{"compound": "NbTiO4", "space_group": "P4/mmm", "method": "MACE-MPA-0 (machine-learned potential)", "elastic constant C44 [GPa]": 14.34}
{"compound": "RuCuAl4", "space_group": "P4/nmm, tetragonal", "system": "under biaxial strain of +2% in the (001) plane", "method": "PBEsol", "D(E) averaged from about 0.4 eV below to about 0.4 eV above EF [states/eV per atom]": 0.423}
{"compound": "TiMnPb2Si2", "space_group": "C2/m", "method": "optB88-vdW", "remark": "doubtful: it includes the strain energy of another functional's geometry", "enthalpy of formation [eV per atom]": 0.3}
{"compound": "Sr4Bi3", "space_group": "I-43d", "method": "PBEsol", "remark": "doubtful: the average over energy may be far from the value at the Fermi level itself, and can even change the other way", "D(E) averaged from about 0.4 eV below to about 0.4 eV above EF [states/eV per atom]": 0.531}
{"compound": "InGaPSb", "space_group": "R3m", "system": "-0.5% biaxial strain in the (0001) plane", "method": "PET-OMAD-S (machine-learned potential)", "lowest zone-center optical phonon frequency (negative if imaginary) [1/cm]": 30.94}
{"compound": "RbZrFeAs2", "space_group": "I-4m2, tetragonal", "system": "moments aligned ferromagnetically", "method": "PBEsol", "lattice parameter a [Å]": 4.196, "lattice constant c [Å]": 14.37, "ρ [g/cm3]": 5.021, "average distance from each atom to its closest neighbor [Å]": 2.786}
{"compound": "Ho3V4RhB2", "space_group": "P4/mbm, tetragonal", "method": "PBE", "lattice parameter a [Å]": 10.07, "lattice constant c [Å]": 3.343}
{"compound": "HfMo3N4", "space_group": "C2/m, monoclinic", "method": "PBE", "D(E) averaged from about 0.2 eV below to about 0.2 eV above EF [states/eV per atom]": 0.375}
{"compound": "Sc2BiAlO6", "space_group": "P-6m2, hexagonal", "method": "MACE-MPA-0+D3(BJ) (machine-learned potential)", "enthalpy of formation [eV per atom]": -2.8}
{"compound": "CdCu3O4", "space_group": "P3m1", "method": "PBEsol", "atomic volume [A^3/atom]": 12}
{"compound": "MgZnO2", "space_group": "P3m1, trigonal", "method": "RPBE+U", "theoretical direct gap Eg,dir [eV]": 2.147, "experiment": "MgZnO2 (alloy, P63mc): band gap = 4.5 eV (film)"}
{"compound": "Bi2O2Se", "space_group": "I4/mmm, tetragonal", "method": "LDA", "GH [GPa]": 35.10, "VRH Young's modulus [GPa]": 93.37, "elastic constant C11 [GPa]": 170.1, "elastic constant C12 [GPa]": 80.68, "elastic constant C13 [GPa]": 50.55, "experiment": "Young's modulus = 59.9 GPa"}
{"compound": "Li2VNiS4", "space_group": "C2/m, monoclinic", "method": "SevenNet-0 (machine-learned potential)", "bulk modulus B [GPa]": 50}
{"compound": "Zr2Fe3Ge", "space_group": "P63/mmc", "system": "+3% uniaxial strain along [0001]", "method": "PW91", "total magnetic moment per atom [μ_B/atom]": 0.7}
{"compound": "HfReS2Se2", "space_group": "P3m1, trigonal", "system": "under biaxial strain of +1.5% in the (0001) plane", "method": "rev-vdW-DF2", "D(E) averaged from about 0.2 eV below to about 0.2 eV above EF [states/eV per atom]": 0.502, "strain energy per atom [meV per atom]": 5.979, "avg. in-plane stress (+ = tension) [GPa]": 3.164}
{"compound": "KLaTi2O6", "space_group": "Amm2, orthorhombic", "system": "in the KLaHf2O6 lattice", "method": "PBE", "electron effective mass m* [m₀]": 1.94}
{"compound": "PdCo2", "space_group": "P-3m1", "method": "r2SCAN", "D(E) averaged from about 0.2 eV below to about 0.2 eV above EF [states/eV per atom]": 0.814, "mean Fermi speed [10⁵ m/s]": 3.830, "spin polarisation of the electronic states near the Fermi level [%]": -65.30, "max. atomic spin moment ms [μB]": 2.062}
{"compound": "BaGaGeH", "space_group": "P3m1, trigonal", "system": "under biaxial strain of +3% in the (11-20) plane", "method": "r2SCAN", "lowest zone-center optical phonon frequency (negative if imaginary) [1/cm]": 88.44}
{"compound": "Ge5C", "space_group": "P2/m", "method": "SevenNet-l3i5 (machine-learned potential)", "atomic volume [A^3/atom]": 19}
{"compound": "Cs2AgSbBr6 double perovskite", "space_group": "Fm-3m, cubic", "system": "under biaxial strain of -3% in the (001) plane", "method": "r2SCAN", "strain energy per atom [meV per atom]": 11.36, "avg. in-plane stress (+ = tension) [GPa]": -1.843}
{"compound": "CrNb3S6", "space_group": "P6322", "system": "+1% biaxial strain in the (10-10) plane", "method": "PBEsol", "remark": "doubtful", "total magnetic moment per atom [μ_B/atom]": 0.3, "experiment": "unstrained CrNb3S6 (sqrt3 x sqrt3 Cr-intercalated 2H-NbS2, P6322): saturation moment per atom = 0.29 μB (4.2 K, M(H) magnetometry)"}
{"compound": "Ga2SeTe2", "space_group": "C2/m, monoclinic", "method": "LDA", "enthalpy of formation [eV per atom]": -0.2}
{"compound": "CuGaSn2O6", "space_group": "R3", "method": "PBEsol", "lattice parameter a [Å]": 5.326, "lattice constant c [Å]": 13.89, "ρ [g/cm3]": 6.815, "average distance from each atom to its closest neighbor [Å]": 2.002}
{"compound": "SnS2", "space_group": "I-42d, tetragonal", "method": "SevenNet-l3i5 (machine-learned potential)", "remark": "doubtful: it relaxed to a cell whose proportions differ from the given one's by over 8%; without LO-TO splitting", "highest optical phonon frequency at Γ [1/cm]": 351, "experiment": "SnS2 (P-3m1): highest zone-centre phonon = 339 cm⁻¹ (single crystal, room-temperature far-infrared reflectivity)"}